revPBE gives Gd-211 (BaGd$_{2}$CuO$_{5}$) (remark: of the electrons alone, at long wavelengths) a refractive index of 2.54 and a birefringence of 0.427.
HSE06 predicts that chalcopyrite CdGeP$_{2}$ (remark: of the electrons alone, at long wavelengths) has a refractive index of 3.14 and a birefringence of 0.0155. In the lab, it shows a refractive index of 3.15 (chalcopyrite, at 10600 nm) and a size of the birefringence of 0.0551 (at 850 nm, optically positive, prism).
revPBE predicts that wolframite-type MgMoO$_{4}$ (remark: of the electrons alone, at long wavelengths) has a refractive index of 2.16 and a birefringence of 0.277. When MgMoO4 (C2/m) is measured, the refractive index is 1.84 (powder, at 589 nm, greatest principal value, grain immersion in white light).
revPBE gives cubic BAs (remark: of the electrons alone, at long wavelengths) a refractive index of 3.15 and a birefringence of 0.000. Experiment gives BAs (F-43m) a refractive index of 3.29 (at 657 nm, Fabry-Perot interference).
PBEsol predicts that rock-salt NaBr (space group Fm-3m) (on the r2SCAN+rVV10 structure) (remark: on the structure from r²SCAN+rVV10, of the electrons alone, at long wavelengths) has a refractive index of 1.72 and a birefringence of 0.000. Measurements on it find a refractive index of 1.6412 (at 589.3 nm).
HSE06 predicts that CuN$_{3}$ (space group I4$_{1}$/a, #88) (remark: of the electrons alone, at long wavelengths) has a refractive index of 1.74 and a birefringence of 0.756.
PBE+D3 gives rock salt NaF (remark: of the electrons alone, at long wavelengths) a refractive index of 1.37 and a birefringence of 0.000. When it is measured, the refractive index is 1.3258 (NaCl structure, at 589 nm, 298 K).
HSE06 predicts that BN (space group F-43m) (remark: of the electrons alone, at long wavelengths) has a refractive index of 2.10 and a birefringence of 0.000. As measured, it has a refractive index of 2.117 (zincblende, visible range). As measured, BN (hexagonal layered (hBN), P63/mmc) has a size of the birefringence of 0.9 (single crystal, at 250 nm, optically negative, imaging spectroscopic ellipsometry).
r2SCAN predicts that alpha-Li$_{3}$BO$_{3}$ (r2SCAN+rVV10 optimized structure) (remark: of the electrons alone, at long wavelengths) has a refractive index of 1.59 and a birefringence of 0.0673.
B3LYP gives InI (space group Cmcm, #63) (remark: it relaxed far from the starting structure; of the electrons alone, at long wavelengths) a refractive index of 1.80 and a birefringence of 0.532.
revPBE predicts that Mn4Nb2O9 (space group P-3c1) (remark: of the electrons alone, at long wavelengths) has a refractive index of 2.63 and a birefringence of 0.144.
r2SCAN gives B1 PbSe (r2SCAN+rVV10 optimized structure) (remark: of the electrons alone, at long wavelengths) a refractive index of 4.19 and a birefringence of 0.000. In the lab, PbSe (Fm-3m) shows a refractive index of 4.59 (at 3000 nm, 298 K, reflection coefficient).
r2SCAN+rVV10 with independent particles and r2SCAN+rVV10's gap, at long wavelengths gives NaCl-type RbBr (r2SCAN+rVV10 optimized structure) a refractive index of 1.63 and a birefringence of 0.000. Measurements on RbBr (Fm-3m) find a refractive index of 1.553 (powder, at 589 nm, grain immersion in white light).
B3LYP gives rhombohedral B4C (space group R-3m) (remark: of the electrons alone, at long wavelengths) a refractive index of 2.67 and a birefringence of 0.261. Measurements on it find a refractive index of 3.231 (trigonal, at 589 nm).
HSE06 gives Bi$_{3}$FeMo$_{2}$O$_{12}$ (space group C2/c, #15) (crystal structure from r2SCAN with D4 dispersion) (remark: on the structure from r²SCAN+D4, of the electrons alone, at long wavelengths) a refractive index of 2.27 and a birefringence of 0.0962.
r2SCAN with independent particles and HSE06's gap, at long wavelengths predicts that β-CdP$_{2}$ (space group P4$_{3}$2$_{1}$2, #96) (r²SCAN-relaxed geometry) has a refractive index of 2.91 and a birefringence of 0.0589. In the lab, it shows a refractive index of 3.281 (single crystal, at 632.8 nm, along c, 293 K).